| Formula | Space group | System | measured | Functional | Computed energy band gap [eV] |
|---|---|---|---|---|---|
| C14H4F6N4 | P-1 | - | - | LDA | 1.87 |
| MnAl2Ge | Cmcm | -3% biaxial strain in the (010) plane | - | SCAN+rVV10 | 0.00 |
| Mo6Al7 | R-3m | uniaxially strained by +2% along [0001] | - | M06-SX | 0.00 |
| SbInF6 | R-3 | -2.25% biaxial strain in (0001), no Poisson relaxation | - | sX-LDA | 4.31 |
| CuAuSn | I4/mmm | uniaxially strained by +3.6% along [100] | - | PBEsol | 0.00 |
| Sb2Ga2NAs3 | P3m1 | - | - | HSE06 | 0.00 |
| NbMn2Ga | Fm-3m | spins ferromagnetic | - | HSE12 | 0.00 |
| Pd6CuAuIn2 | P-1 | biaxial ε∥ = -1.6%, (001) plane | - | HSEsol+SOC | 0.00 |
| ordered Zr0.5Ti0.5Ni2Te3 | Pm | - | - | r2SCAN+rVV10 | 0.00 |
| NbMnNiAl | F-43m | - | - | PBEsol | 0.00 |
| Zr2SnSSe5 | Cm | +1.6% biaxial strain in (001), no Poisson relaxation | - | r2SCANh | 0.61 |
| FeCoNi2 | I4/mmm | - | - | r2SCAN | 0.00 |
| B1 beryllium monoxide | - | - | BeO (wurtzite, P63mc): band gap 10.6 eV | LDA | 8.60 |
| Nb2HfTaC2N2 | C2/m | - | - | HSE12s | 0.00 |
| LaFI2 | R3m | - | - | r2SCAN | 3.09 |
| Na2Li4Ac2BiSb3 | Cm | - | - | HSE06 | 0.78 |